Calculated properties

compound & symmetry & case & theory & remark & mean electron mass [electron masses] & observed \\
\hline
CsK3Ag2Bi2 & Pm & - & DFT-PBE & - & 0.17 & - \\
corundum-type cobaltic oxide & - & - & DFT-PBEsol & - & 3.28 & - \\
ZnCdSn2O6 & Cm & - & SCAN & - & 0.21 & - \\
Sc3Al2InN6 & Cm & - & DFT-PBEsol & - & 0.44 & - \\
GeSb2Se4 & R3m & - & revTPSS & doubtful: the gap is so narrow that the bands may be inverted & 0.16 & - \\
In5GaAs2P4 & Pm & - & DFT (LDA) & doubtful: the gap is so narrow that the bands may be inverted & 0.03 & - \\
MgHgSi2S6 & R3 & - & DFT-PBEsol & - & 0.43 & - \\
B2GaAl2P5 & R3m & - & DFT (LDA) & - & 0.37 & - \\
Ge4STe2Se & Pm & - & DFT (LDA) & doubtful: the gap is so narrow that the bands may be inverted & 0.17 & - \\
Cu2SO4 & Fddd & - & r2SCAN+D4 & - & 0.83 & - \\
YInAl2O6 & R3 & - & DFT-PBE & - & 0.37 & - \\
tetragonal STO & - & - & DFT-r2SCAN & - & 0.63 & electron mass = 1.5 m_e (single crystal, quantum oscillations) \\
MgCdAl4O8 & F-43m & - & DFT-PBEsol & - & 0.34 & - \\
K2MgZnF6 & Fm-3m & - & DFT-PBE & - & 0.52 & - \\
Hf2GeN4 & Imma & - & GLLB-SC & - & 0.39 & - \\
H2NiO2 & P-3m1 & 2D form, 2 monolayers & DFT (LDA) & - & 1.68 & - \\
Zn10S6TeSe3 & P1 & - & DFT-PBEsol & - & 0.13 & - \\
Mg2SnSiN4 & Pc & - & DFT-PBEsol & - & 0.26 & - \\
Ge2HfSi3N8 & Pm & - & DFT-PBE & - & 0.43 & - \\
Cs2Y2Hg2Se3S3 & Cm & - & vdW-DF-cx & - & 0.27 & - \\
Ga4Se3S & Cm & - & r2SCAN+D3(BJ) & doubtful & 0.39 & - \\
germanane (germanium monohydride) & P-3m1 & - & DFT (LDA) & - & 0.05 & - \\
Ca2AsBr & P3m1 & - & DFT (LDA) & - & 0.26 & - \\
Cs2AlGaS4 & C2 & - & DFT-r2SCAN & - & 0.39 & - \\
PbSb2Te4 & - & 2D form & DFT-PBEsol & - & 0.09 & - \\
scandium(III) chloride & R-3 & 2D form, 3 monolayers & r2SCAN+D3(BJ) & - & 2.23 & - \\
In2GaAlO6 & R3 & - & DFT (LDA) & - & 0.25 & - \\
Ga2Al3PSb4 & R3m & - & DFT-r2SCAN & - & 0.10 & - \\
2H-tungsten telluride & - & - & rev-vdW-DF2 & - & 0.42 & - \\
ordered Na0.25Li0.75I & Pm-3m & - & DFT-PBE & - & 0.30 & - \\
TlAlBr4 & C2/m & - & DFT (LDA) & - & 0.76 & - \\
MgCd2Cl6 & P-31m & 2D form, 2 monolayers & PBE+D3(BJ) & - & 0.43 & - \\